Computed values

[r2SCAN meta-GGA] PrRu4Sb12 (Im-3, cubic): volume = 23.9 Å³ per atom
[r2SCAN meta-GGA] copper silver sulfide (210) (Pnma, orthorhombic): specific surface energy = 0.33 J/m^2
[an estimate of Ce³⁺'s light (PBEsol ΔSCF and a learned potential's force constants, scaled to measurement)] YSeBr (Pmmn, orthorhombic): estimated Ce³⁺ 5d→4f emission energy = 2.83 eV
[r2SCAN meta-GGA] Fe2P-type Pt2Ge (P-62m): bulk modulus B = 191 GPa
[r²SCAN+U] CuMg3V16O36 (P1, triclinic): volume = 11.6 Å³ per atom
[the study of a defect (r²SCAN, against HSE06's band edges)] sinoite (disilicon dinitride oxide), Mn_i center: defect formation energy at mid-gap under the most favorable growth conditions = 2.81 eV, interstitial formation energy at mid-gap (elemental reference) = 2.76 eV
[r2SCAN meta-GGA] Sm2Ni2In (Cmmm): volume = 21.2 Å³ per atom
[r2SCAN meta-GGA] Ca4Mg3 (I4/mmm, tetragonal): enthalpy of formation = -0.07 eV per atom
[learned potential, on a structure that it relaxed and DFT didn't] HfFeSi (101) (Pnma, orthorhombic): adsorption energy of CO predicted by a machine-learned interatomic potential on its own optimized structure, with no DFT optimization = -2.44 eV
[r²SCAN+rVV10] Sr3Co2O6 (R-3c, rhombohedral): volume = 12.4 Å³ per atom
[r2SCAN meta-GGA] Ga2GeTe (I-42d, tetragonal): minimum swap energy ΔE_swap over pairs of unlike atoms = 0.60 eV
[r²SCAN, against HSE06's band edges] Ba2Bi2O5 (P2_1/c, monoclinic), Na_Bi center: E_A − E_V = 1.05 eV, ionization energy of the deepest defect level, measured from the nearer band edge = 1.13 eV
[r2SCAN meta-GGA] Mn3CrSe6 (R-3): theoretical density = 5.44 g/cc, energy relative to competing phases = 42 meV atom⁻¹, cohesive energy E_c = 3.60 eV per atom, D(E_F) = 0.36 per eV per atom
[r²SCAN+rVV10] Cu8Ga (I4/mmm, tetragonal): shear modulus = 54 GPa, modulus of elasticity = 147 GPa
[r²SCAN+rVV10] AuIn31Sn16S16 (P1, triclinic): enthalpy of formation = -0.27 eV per atom
[r²SCAN+rVV10] BiInO4 (P2/c, monoclinic): shear modulus = 59 GPa, modulus of elasticity = 157 GPa